double perovskite LiLa2ReO6, neutral O vacancy (VO) (site 2 of 3), 40 atoms/cell by DFT-r2SCAN -> calculated largest gap near E_F 0.216 eV, calculated E_gap (HOMO-LUMO) 0.216 eV
Cs2In2As2O (C2/m, no. 12), As-site Se (SeAs), 1/8 substitution by DFT-HSE06 -> calculated largest gap near E_F 1.396 eV, calculated E_gap (HOMO-LUMO) 0.000 eV
CuSe2Br (P21/c, no. 14), Se-site As (AsSe) (site 1 of 2), 1/16 substitution by r2SCAN+D3(BJ)-ATM -> calculated largest gap near E_F 0.600 eV, calculated E_gap (HOMO-LUMO) 0.199 eV
Ba3In2O5Cl2 (I4/mmm, no. 139) by DD-RSH-CAM -> calculated largest gap near E_F 4.340 eV, calculated E_gap (HOMO-LUMO) 4.340 eV
demicheleite-(Cl) (bismuth sulfochloride) by HSE06@PBE -> calculated largest gap near E_F 2.441 eV, calculated E_gap (HOMO-LUMO) 2.441 eV; vs experiment: band gap 1.9 eV (powder)
Ca3Gd4O9 (R3, no. 146), Ca-site Y (YCa) (site 2 of 3), 1/6 substitution by DSH -> calculated largest gap near E_F 5.189 eV, calculated E_gap (HOMO-LUMO) 0.224 eV, total spin moment m_s of the cell 57 Bohr magnetons, maximum site-projected spin moment 7.075 Bohr magnetons
cinnabar (HgS) (P3221) by DFT-HSE06 -> calculated largest gap near E_F 2.285 eV, calculated E_gap (HOMO-LUMO) 2.285 eV; vs experiment: band gap 2.0 eV (α (cinnabar, hexagonal))
ordered Ge0.875Si0.125 (P1, no. 1) by DFT (LDA) -> calculated largest gap near E_F 0.206 eV, calculated E_gap (HOMO-LUMO) 0.206 eV
SrCaNF (R3m, no. 160), F-site Cl (ClF), 1/13 substitution by DFT-HSE06 -> calculated largest gap near E_F 2.862 eV, calculated E_gap (HOMO-LUMO) 2.862 eV
ordered Hf0.5Ti0.5SiO4 (Immm, no. 71) by DFT-HSE06 -> calculated largest gap near E_F 3.014 eV, calculated E_gap (HOMO-LUMO) 3.014 eV
K4PdP2S8 (P-1, no. 2), S-site N (NS) (site 4 of 4), 1/16 substitution by RS-DDH -> calculated largest gap near E_F 2.727 eV, calculated E_gap (HOMO-LUMO) 2.727 eV, total spin moment m_s of the cell 1 Bohr magnetons, maximum site-projected spin moment 0.487 Bohr magnetons
Cd2Mn3O8 (C2/m, no. 12), O-site N (NO) (site 1 of 3), 1/16 substitution by DD-r2SCANH (remark: not the ground state; doubtful) -> calculated largest gap near E_F 1.351 eV, calculated E_gap (HOMO-LUMO) 1.351 eV, total spin moment m_s of the cell 17 Bohr magnetons, maximum site-projected spin moment 2.992 Bohr magnetons
MgZnSiO4 (Pmc21, no. 26), Mg-site Ag (AgMg), 1/4 substitution by DFT-PBEsol -> calculated largest gap near E_F 1.901 eV, calculated E_gap (HOMO-LUMO) 0.119 eV
HfSn4Se10 (P-3m1, no. 164) by HSE06+D3 -> calculated largest gap near E_F 1.232 eV, calculated E_gap (HOMO-LUMO) 1.232 eV
α-quartz germanium dioxide (P3121, no. 152), Ge-site Fe (FeGe), 1/9 substitution by DFT-HSE06 -> calculated largest gap near E_F 2.394 eV, calculated E_gap (HOMO-LUMO) 2.394 eV, total spin moment m_s of the cell 4 Bohr magnetons, maximum site-projected spin moment 3.230 Bohr magnetons; vs experiment: undoped GeO2 (hexagonal, quartz type, P3121): band gap 6.6 eV
NiHgF6 (R-3) by DD-r2SCANH -> calculated largest gap near E_F 3.456 eV, calculated E_gap (HOMO-LUMO) 3.456 eV